Computed values

crystal  space group  case  functional  remark  result  experimental value
monoclinic C1 Ge1 Si3 Sn5  Cm, monoclinic  pressure: 1.5 GPa  r²SCAN  -  density of states within about 0.2 eV of the Fermi level 0.047 states/eV per atom  -
orthorhombic Cu5 Ta1  Cmmm, orthorhombic  -  GGA-PBEsol  -  density of states within about 0.2 eV of the Fermi level 0.623 states/eV per atom; shear modulus (Hill average) 50.41 GPa; Young's modulus (Hill average) 138.1 GPa; Poisson's ratio (Hill average) 0.370; longitudinal speed of sound in a polycrystal 4.713 km/s; transverse speed of sound in a polycrystal 2.142 km/s  -
CuPt4Al5  P4/m  -  PET-MAD-S 1.6 (machine-learned potential)  doubtful: it relaxed to a cell whose proportions differ from the given one's by over 8%  elastic constant C44 76.10 GPa; Poisson's ratio (Hill average) 0.371; longitudinal speed of sound in a polycrystal 4.272 km/s; transverse speed of sound in a polycrystal 1.934 km/s; elastic Debye temperature 268.1 K  -
trigonal O6 S1 Sn1 Sr1  P312, trigonal  -  r2SCAN+rVV10  -  hole mass (harmonic mean over directions) 4.402 m_e  -
orthorhombic Ti1 V1 W2  Cmmm, orthorhombic  -  r²SCAN  -  density of states within about 0.2 eV of the Fermi level 1.123 states/eV per atom; mean Fermi velocity 3.685 10⁵ m/s; Drude plasma energy (mean over directions) 6.351 eV; resistivity times mean free path, ρλ (mean over directions) 6.368 10⁻¹⁶ Ω m²  -
cubic Cu2 Pb1 Y1  Fm-3m, cubic  -  GGA-PBEsol  -  volume 18.4 Å³/atom  -
rhombohedral Ge2 Si1 Sn1  R3m, rhombohedral  (0001) plane strained biaxially by +1.5%  rev-vdW-DF2  -  volume 26.3 Å³/atom  -
KMgAuSe2  P2/c  -  optB88-vdW  -  formation energy -1.00 eV/atom  -
rhombohedral Cd1 Se3 Te1 Zn3  R3m, rhombohedral  in the unit cell of MgZn3Se3Te  r²SCAN  -  computed band gap 1.09 eV  -
orthorhombic Cu2 Hg1 Se2 Te2 Ti1  Fmm2, orthorhombic  -  AM05  -  density of states within about 0.2 eV of the Fermi level 0.124 states/eV per atom  -
rhombohedral Cl6 Pb1 Pd1  R-3m, rhombohedral  -  GW (G₀W₀@r2SCAN)  -  computed band gap 2.57 eV  -
monoclinic S3 Zr1  P2_1/m, monoclinic  uniaxial strain ∥ [010]: +3%, transverse dimensions constant  DFT-LDA  -  computed band gap 1.11 eV  unstrained S3 Zr1 (ZrSe3 type, P21/m): optical gap = 2.2 eV (optical absorption)
cubic Ge1 O8 Zr3  P-43m, cubic  -  GGA-PBEsol  -  lowest optical phonon at the zone centre (negative if imaginary) 149.8 cm⁻¹  -
tetragonal Au1 Ba1 Ga1 Zn2  I4mm, tetragonal  -  HSE  -  density of states within about 0.2 eV of the Fermi level 0.460 states/eV per atom  -
monoclinic Cu10 In1 Sn1  C2/m, monoclinic  -  PET-MAD-S 1.6 (machine-learned potential)  without LO-TO splitting  highest zone-center phonon 230 cm-1  -
trigonal C4 Ge2 Hf1 Ti1  P3m1, trigonal  -  PBEsol+DMFT  -  largest lasting moment of a d shell in the paramagnet 0.033 μB; largest instantaneous moment of a d shell 1.451 μB  -
WC-type NbN  -  pressure: 2.5 GPa  GGA-PBEsol  without LO-TO splitting  highest zone-center phonon 557 cm-1  -
monoclinic Al2 Ga1 N2 P1  Cm, monoclinic  -  PET-MAD-S 1.6 (machine-learned potential)  -  lowest optical phonon at the zone centre (negative if imaginary) 174.4 cm⁻¹  -
tetragonal Au1 Cu3 Pd2  P4/mmm, tetragonal  -  SCAN  -  computed band gap 0.00 eV  -
cubic Sb4 Sn1 Y3  Pm-3m, cubic  -  HSE  -  density of states within about 0.4 eV of the Fermi level 0.206 states/eV per atom  -
ZrMo2O8  Pmn21  +0.8% biaxial strain in the (001) plane  r²SCAN  -  lattice constant a 5.956 Å; lattice constant b 7.399 Å; lattice constant c 9.146 Å; density 3.387 g/cm³; mean distance to the nearest neighbour 1.783 Å; shortest distance from O to its first shell of neighbours 1.690 Å  ZrMo2O8 (Pmn21): a = 5.879, b = 7.329, c = 9.13 Å (295 K, powder X-ray diffraction, on the paper's own axes); unstrained ZrMo2O8 (phase not stated): density = 3.9 g/cm³
tetragonal In2 Ni1 Pd1  P4/mmm, tetragonal  -  PET-OMat-S (machine-learned potential)  -  elastic constant C44 52.10 GPa; Poisson's ratio (Hill average) 0.361; longitudinal speed of sound in a polycrystal 3.995 km/s; transverse speed of sound in a polycrystal 1.864 km/s; elastic Debye temperature 243.3 K  -
C15 YbCo2  -  (001) plane strained biaxially by +1%  SevenNet-0 (machine-learned potential)  -  energy relative to the unstrained cell 0.070 meV/atom; mean in-plane stress, positive in tension 0.125 GPa  -
orthorhombic F6 N1 O2 V1  Cmmm, orthorhombic  -  rVV10  doubtful  electron effective mass 7.33 m_e  -
SrAuCuSi2  I-4m2  +1.6% uniaxial strain along [001]  r²SCAN  -  volume 18.7 Å³/atom  -
Se1 Zn1  -  pressure: 2 GPa  HSE  without LO-TO splitting  highest zone-center phonon 214 cm-1  Se1 Zn1 (zincblende, F-43m) at ambient pressure: highest zone-centre phonon = 207 cm⁻¹ (Raman scattering)
BaZn2SiGe  Imm2  -  r²SCAN  -  density 5.765 g/cm³; mean distance to the nearest neighbour 2.754 Å; lattice constant a 4.457 Å; lattice constant b 4.529 Å; lattice constant c 10.53 Å; mean distance from the Si site to its 4 nearest neighbours 2.603 Å  -
trigonal Hf1 S3 Se1 Ti1  P3m1, trigonal  -  r2SCAN+rVV10  -  density 5.136 g/cm³; mean distance to the nearest neighbour 2.503 Å; lattice constant a 3.562 Å; lattice constant c 11.82 Å; mean distance from the Ti site to its 6 nearest neighbours 2.505 Å  -
rhombohedral Cu3 In4  R-3m, rhombohedral  -  OFR2  doubtful: it includes the strain energy of another functional's geometry  formation energy 0.05 eV/atom  -
monoclinic As1 Bi2 Ge2 Mg2 P1  C2, monoclinic  -  vdW-DF-cx  -  formation energy -0.04 eV/atom  -
tetragonal As1 La1 P1 Rh2  I4mm, tetragonal  -  GGA-PBEsol  -  lowest optical phonon at the zone centre (negative if imaginary) 104.2 cm⁻¹; resistivity from phonons at 300 K (in the basal plane) 99.66 μΩ cm; resistivity from phonons at 300 K (along c) 51.85 μΩ cm; electron-phonon coupling constant λ 1.355; electrons' mean free path at 300 K 1.972 nm  -
chalcopyrite-type CuPN2  -  -  GGA-PBEsol  without LO-TO splitting  highest zone-center phonon 981 cm-1  -